Within r2SCAN, orthorhombic NbVCN [Pmm2] is found to have a computed bandgap energy of 0.00 eV. tetragonal NbTaRb2O6 [P4/mmm] was studied in r2SCAN, where its computed bandgap energy equals 1.91 eV. Within PBEsol, cubic ReTiCa2O6 [Fm-3m] is found to have a computed bandgap energy of 0.00 eV. Within r²SCAN+D3(BJ), trigonal Cd3SeTe2 [P3m1] (using the Hg3SeTe2 cell parameters) is found to have a computed bandgap energy of 0.71 eV. Within LDA, trigonal SnZrS3Te [P3m1] is found to have a computed bandgap energy of 0.00 eV. cubic HgMoCs2F6 [Fm-3m] was studied in HSE06, where its computed bandgap energy equals 0.00 eV. Within PBE+SOC, Sr [Im-3m] is found to have a computed bandgap energy of 0.00 eV. As measured, Sr (fcc, Fm-3m) has a band gap of 0 eV (a metal, no gap). CdZn3Te4 [P3m1] was studied in PBE0, where its computed bandgap energy equals 2.34 eV. Within LDA, Ag2BiPO6 [R3] (+2.4% uniaxial strain along [0001]) is found to have a computed bandgap energy of 0.00 eV. orthorhombic ZrO2 [Pbcn] (using the TiO2 cell parameters) was studied in GLLB-SC, where its computed bandgap energy equals 7.13 eV. When ZrO2 (phase not stated) is measured, the band gap is 5.8 eV (gate oxide). Within r²SCAN0, NiPS3 [C2/m] (+0.75% biaxial strain in the (001) plane) is found to have a computed bandgap energy of 4.07 eV. Experiment gives unstrained NiPS3 (monoclinic, C2/m) an optical gap of 1.6 eV. Mo5B2Si [I4/mcm] (at 5 GPa) was studied in PBE, where its computed bandgap energy equals 0.00 eV. Experimentally, Mo5B2Si (Mo5B2Si type (T2 phase), I4/mcm) at ambient pressure has a band gap of 0 eV (a metal, no gap). Within HSE06@PBE, tetragonal Zr3HfO8 [I-42m] (pressure: 6 GPa) is found to have a computed bandgap energy of 6.15 eV. Within r²SCAN+rVV10, Ba2BiTaO6 [R-3] is found to have a computed bandgap energy of 2.88 eV. In the lab, Ba2BiTaO6 (R-3) shows a band gap of 3.2 eV (film, 40 nm, optical absorption). Within PBE+D3(BJ), monoclinic TiWRe2Te8 [Pm] (pressure: 0.5 GPa) is found to have a computed bandgap energy of 0.00 eV. orthorhombic PbSnO2 [Cmc2_1] ((001) in-plane biaxial strain of +4.5%) was studied in r2SCAN, where its computed bandgap energy equals 1.78 eV. orthorhombic Ge5Si [Imm2] ((001) in-plane biaxial strain of +1%) was studied in PBEsol, where its computed bandgap energy equals 0.17 eV. Within HSE06@PBE, monoclinic Cd4SeTe3 [Cm] ((100) in-plane biaxial strain of +2.4%) is found to have a computed bandgap energy of 1.05 eV. Within r2SCAN, InTe-I is found to have a computed bandgap energy of 0.19 eV. Measurements on it find a band gap of 0.22 eV (polycrystal, optical absorption). YScAuGa [P-43m] (at 3 GPa) was studied in PBEsol, where its computed bandgap energy equals 0.00 eV. BN [P-6m2] was studied in GW (G0W0 from PBEsol), where its computed bandgap energy equals 5.94 eV. As measured, it has an optical gap of 6.04 eV (deep-UV cryogenic micro-photoluminescence of the exciton). tetragonal ZrSnSe4 [I-4] ((001) in-plane biaxial strain of +2%) was studied in GLLB-SC, where its computed bandgap energy equals 2.01 eV. Within HSE06@PBE, SiGe [Cm] (+4.5% shear strain between [010] and [001]) is found to have a computed bandgap energy of 0.75 eV. When Si0.5Ge0.5 (alloy, amorphous) is measured, the optical gap is 1.45 eV (film, hydrogenated a-Si,Ge:H, about 50 at.% Ge, glow discharge, Tauc plot). Within GLLB-SC, hexagonal ZrSiC2 [P6_3mc] ((0001) in-plane biaxial strain of +1%) is found to have a computed bandgap energy of 1.89 eV.